Calculated properties

Mg₃Al₂N₄ (C2/c, monoclinic) ((100)-plane biaxial strain: +2%) was studied in HSE06@PBE, where its calculated energy gap equals 3.71 eV.
Within PET-MAD-S 1.6 (machine-learned potential), NaMgF3 (Cmcm) (started as Cmcm) is found to have a bulk modulus B0 of 73 GPa. In the lab, it shows a bulk modulus of 54 GPa (powder, high-pressure XRD equation of state extrapolated to zero pressure).
MgZn (P-6m2) (-0.75% biaxial strain in the (0001) plane) was studied in r2SCAN meta-GGA, where its DOS within ~0.2 eV of EF equals 0.281 states/eV per atom, its average Fermi velocity equals 11.15 10⁵ m/s, its strain energy per atom equals 0.624 meV per atom and its average of the two in-plane principal stresses (tension taken as positive) equals -0.789 GPa.
Within PBE+U, Mn3Cu2O5 (R-3m) is found to have a magnetic moment of 1.30 μ_B/atom.
YScAlN₃ (P3m1, trigonal) (uniaxially strained by +1.6% along [11̄00]) was studied in DFT (PBE) (remark: doubtful), where its me* equals 0.29 m_0.
Within GFN1-xTB (tight binding), γ-copper(I) chloride (uniaxially strained by +1.5% along [110]) is found to have a calculated Eg^dir of 1.746 eV. Experiment gives unstrained CuCl (F-43m) a band gap of 3.4 eV.
InGa₃Al₂N₆ (P3m1, trigonal) ((0001)-plane biaxial strain: -1.5%) was studied in PET-OMAD-S+D3(BJ) (machine-learned potential), where its strain energy per atom equals 6.474 meV per atom and its average of the two in-plane principal stresses (tension taken as positive) equals -6.143 GPa.
Within MACE-MPA-0 (machine-learned potential), Ba2ZrTiO6 (P4mm) is found to have a cell volume per atom of 14.5 Å3/atom.
Within GW (G0W0 from PBE), WSTe (R3m) (+1% biaxial strain in the (0001) plane) is found to have a calculated energy gap of 0.75 eV.
4H-silicon carbide ((0001)-plane biaxial strain: +2.4%) was studied in GFN1-xTB (tight binding), where its strain energy per atom equals 19.05 meV per atom and its average of the two in-plane principal stresses (tension taken as positive) equals 10.82 GPa.
TiO₂ (titanium dioxide) (P3₁21, trigonal) was studied in MACE-MPA-0+D3(BJ) (machine-learned potential), where its elastic stiffness c44 equals 12.78 GPa, its Voigt-Reuss-Hill Poisson ratio ν_VRH equals 0.175, its speed of sound (longitudinal, polycrystalline) equals 3.468 km/s, its vt (polycrystal) equals 2.176 km/s and its Debye characteristic temperature from elastic data equals 268.9 K. Experiment gives TiO2 (rutile, P42/mnm) a Poisson's ratio of 0.29 (isotropic polycrystalline average), a longitudinal speed of sound of 9.27 km/s (polycrystal), a transverse speed of sound of 5.14 km/s (polycrystal) and a Debye temperature of 752 K (350 to 700 K, calorimetric, average from high-temperature heat capacity, heat capacity Debye fit).
MnCoPt₂ (Pmmm, orthorhombic) was studied in PET-OMat-S (machine-learned potential), where its cell volume per atom equals 14.1 Å3/atom.
Within MACE-MPA-0 (machine-learned potential), ordered In₀.₅Ga₀.₂₅Al₀.₂₅O (P3̄m1, trigonal) is found to have a G_Hill of 64.68 GPa, a VRH Young's modulus of 166.7 GPa, an elastic stiffness c11 of 243.3 GPa, an elastic stiffness c12 of 98.86 GPa, an elastic stiffness c13 of 35.38 GPa and an elastic stiffness c33 of 360.0 GPa.
Sr₂Fe₂OS₂F₂ (I4/mmm, tetragonal) (ferromagnetic order) was studied in DFT (PBEsol), where its magnetic moment equals 0.87 μ_B/atom.
Mg₃SSeTe (P3m1, trigonal) (uniaxially strained by -0.5% along [112̄0]) was studied in r2SCAN+rVV10, where its me* equals 0.23 m_0.
Sn3Sb2Te6 (C2/m) was studied in PET-OMAD-S (machine-learned potential), where its G_Hill equals 15.87 GPa and its VRH Young's modulus equals 41.85 GPa.